First-principles data

At the PBE level, rock-salt BaS (under biaxial strain of -1.5% in the (111) plane) shows a V/N of 32.6 Å3/atom. Measurements on unstrained BaS (Fm-3m) find a volume of 32.58 Å³/atom (diffraction).
According to PBE, CaPt₅ (#191) has a V/N of 18.5 Å3/atom.
At the PBEsol level, BeHgS2 (P-4m2) shows a V/N of 19.1 Å3/atom.
According to r2SCAN, zinc-blende CdTe (F-43m) (at 4.5 GPa) has a V/N of 32.2 Å3/atom. Experimentally, CdTe (F-43m) at ambient pressure has a volume of 34.01 Å³/atom (diffraction).